Task: estimate the r²SCAN+D3(BJ) result for cinnabar-type mercury selenide (+1.5% biaxial strain in the (11-20) plane) (remark: without LO-TO splitting).
Answer: top zone-centre optical mode 224 1/cm
In the lab, unstrained HgSe (F-43m) shows a highest zone-centre phonon of 133 cm⁻¹ (90 K, Raman scattering).

Task: estimate the rVV10 result for Mg2Al2S3Te2 (space group P-3m1) (at 4.5 GPa) (remark: without LO-TO splitting).
Answer: top zone-centre optical mode 571 1/cm

Task: estimate the GGA-PBEsol result for TaNb6Ag (space group Pm-3) (remark: without LO-TO splitting).
Answer: top zone-centre optical mode 253 1/cm

Task: estimate the r2SCAN meta-GGA result for K2HgSnSe4 (space group I-42m) (+3% biaxial strain in the (001) plane) (remark: without LO-TO splitting).
Answer: top zone-centre optical mode 235 1/cm

Task: estimate the HSE12s result for PtPd2 (space group P-3m1) (+3% biaxial strain in the (0001) plane) (remark: without LO-TO splitting).
Answer: top zone-centre optical mode 192 1/cm

Q: What does PET-OMat-S (machine-learned potential) give for In2Al2PSb3 (space group R3m) (-1% biaxial strain in the (0001) plane) (remark: without LO-TO splitting)?
A: The top zone-centre optical mode is 403 1/cm.

Q: What does DFT-LDA give for Sr2CaTe3 (space group P-3m1) (remark: without LO-TO splitting)?
A: The top zone-centre optical mode is 204 1/cm.

Task: estimate the GGA-PBEsol result for Be2ZnHgS4 (space group P-42m) (-0.5% biaxial strain in the (001) plane) (remark: without LO-TO splitting).
Answer: top zone-centre optical mode 544 1/cm

Task: estimate the r²SCAN+D3(BJ) result for InGaTe3 (space group P21/m) (remark: without LO-TO splitting).
Answer: top zone-centre optical mode 226 1/cm

Task: estimate the GGA-PBEsol result for ordered BeS0.2Se0.8 (space group R3m) (remark: without LO-TO splitting).
Answer: top zone-centre optical mode 614 1/cm

Task: estimate the rev-vdW-DF2 result for boron monosulfide (BS) (space group Fmm2) (remark: without LO-TO splitting).
Answer: top zone-centre optical mode 998 1/cm
In experiments on BS (rhombohedral, gamma-GaS type, R-3m), the highest zone-centre phonon is 1047 cm⁻¹ (powder, 300 K, Raman spectroscopy).

Q: What does r2SCAN meta-GGA give for MgZnIn4O8 (space group F-43m) (-0.75% uniaxial strain along [111]) (remark: without LO-TO splitting)?
A: The top zone-centre optical mode is 599 1/cm.

Task: estimate the r2SCAN meta-GGA result for YAu2Si2 (space group I4/mmm) (remark: without LO-TO splitting).
Answer: top zone-centre optical mode 485 1/cm

Q: What does GGA-PBEsol give for ZrPdSn (space group P6_3mc) (remark: without LO-TO splitting)?
A: The top zone-centre optical mode is 208 1/cm.

Task: estimate the PET-OMAD-S (machine-learned potential) result for ZrNb3Al2C2 (space group P3m1) (remark: without LO-TO splitting).
Answer: top zone-centre optical mode 643 1/cm

Task: estimate the GGA-PBEsol result for chalcopyrite ZnGeSb2 (remark: without LO-TO splitting).
Answer: top zone-centre optical mode 222 1/cm